Calculated properties

formula & symmetry & case & theory & remark & result & measured \\
\hline
D022 TaAl3 & I4/mmm & - & PBEsol & - & Debye temperature from elastic wave velocities 520.4 K & - \\
Al$_6$TiW & C2/m, No. 12 & - & PBEsol & - & ρ 5.402 g/cc; mean nearest-neighbour (NN) spacing 2.680 Å; unit cell dimension a 9.218 Å; cell length b 3.776 Å; length of lattice vector c 7.626 Å; conventional unit cell angle β 114.3 degrees & - \\
BMnSn & P2$_1$/m, No. 11 & - & r²SCAN & doubtful: the cells may be in different spin or electronic states, so their differences needn't come from the stated change & ΔH$_f$ 0.44 eV atom⁻¹ & - \\
BTe & Fmm2, No. 42 & +1.12% shear strain between [010] and [100] & rev-vdW-DF2 & - & calculated E$_{gap}$ 1.22 eV & - \\
AsMn$_8$P$_2$Sb$_5$ & Cm, No. 8 & - & r²SCAN & - & magnetic moment 1.17 μ_B/atom & - \\
CrSi & P21/c & -3% uniaxial strain along [100], other dimensions held & r²SCAN & - & calculated E$_{gap}$ 0.00 eV & unstrained CrSi (P213): band gap 0 eV (metallic, no gap) \\
delafossite cuprous aluminate & R$\bar{3}$m, No. 166 & - & r²SCAN & - & conduction-band effective mass 0.72 m_e & - \\
Mo$_2$NV & P6$_3$/mmc, No. 194 & - & AM05 & doubtful: it includes the strain energy of another functional's geometry & ΔH$_f$ -0.05 eV atom⁻¹ & - \\
Mg2SnCdSe4 & C2/m & +1.5% biaxial strain in the (010) plane, other dimensions held & LDA & - & calculated minimum vertical band gap 1.425 eV & - \\
C5H7N11O6 & P-1 & - & r²SCAN+D3(BJ) & - & atomic volume 9.7 Å^3/atom & volume 9.97 Å³/atom (150 K, diffraction) \\
Fe$_6$Mn & C2/m, No. 12 & - & PBEsol & not the ground state; doubtful & magnetic moment 0.13 μ_B/atom & - \\
Co$_3$Fe$_3$Pt$_2$ & Fmmm, No. 69 & -2.25% biaxial strain in the (010) plane & PBEsol & - & density of electronic states g(E) within roughly 0.2 eV on either side of the Fermi level 1.025 states/eV per atom; spin polarisation near the Fermi level -40.16 %; maximum local spin moment 2.695 μ_B; average in-plane normal stress (+ tensile, − compressive) -7.143 GPa & - \\
GaPd$_2$Pt & P4/mmm, No. 123 & - & r²SCAN & - & incompressibility 199 GPa & - \\
IrSb$_2$Zr$_6$ & P$\bar{6}$2m, No. 189 & +2.4% biaxial strain in the (0001) plane & r²SCAN & - & strain perpendicular to the (0001) plane -1.853 % & - \\
Cd$_3$HgSe$_2$Te$_2$ & R3m, No. 160 & - & r²SCAN+rVV10 & doubtful: it includes the strain energy of another functional's geometry & ΔH$_f$ -0.49 eV atom⁻¹ & - \\
C$_{38}$H$_{22}$ & P2$_1$/c, No. 14 & - & rVV10 & doubtful: the cell isn't fully relaxed & atomic volume 10.3 Å^3/atom & volume 10.64 Å³/atom (173 K, diffraction) \\
Ag$_2$AuSn$_2$ & Pmma, No. 51 & on the lattice of AuCo2Sn2 & LDA & - & calculated E$_{gap}$ 0.00 eV & - \\
As$_4$W$_3$ & I4/mmm, No. 139 & on the lattice of W3Si4 & PBEsol & - & density of electronic states g(E) within roughly 0.2 eV on either side of the Fermi level 0.476 states/eV per atom & - \\
K$_2$N$_6$TaZr & Fm$\bar{3}$m, No. 225 & - & MACE-MPA-0 (machine-learned potential) & - & Hill shear modulus 36.17 GPa; polycrystalline Young's modulus (Hill) 96.25 GPa; elastic tensor component C$_{11}$ 184.0 GPa; elastic tensor component C$_{12}$ 49.99 GPa; elastic tensor component C$_{44}$ 23.32 GPa; Poisson's ratio (Hill) 0.331 & - \\
zinc tin arsenide & Ama2, No. 40 & - & LDA & doubtful: it includes the strain energy of another functional's geometry & ΔH$_f$ -0.07 eV atom⁻¹ & ZnSnAs2 (I-42d): formation enthalpy -58.6 kJ/mol \\
IrCuS4 & P2/m & - & PET-MAD-S 1.6 (machine-learned potential) & - & Hill shear modulus 43.66 GPa; polycrystalline Young's modulus (Hill) 106.6 GPa; Poisson's ratio (Hill) 0.221; v$_L$ (polycrystal) 4.512 km/s; transverse elastic wave velocity in the polycrystal 2.700 km/s; Debye temperature from elastic wave velocities 341.0 K & - \\
FeO$_6$ScTi$_2$ & R3, No. 146 & - & SevenNet-l3i5 (machine-learned potential) & without LO-TO splitting & highest Γ-point phonon frequency 513 cm-1 & - \\
Co$_4$Fe$_8$GaGe$_3$ & P$\bar{4}$3m, No. 215 & - & HISS & doubtful & atomic volume 12.9 Å^3/atom & - \\
NiRh$_4$Ru & Amm2, No. 38 & - & r²SCAN & - & magnetic moment 0.24 μ_B/atom & - \\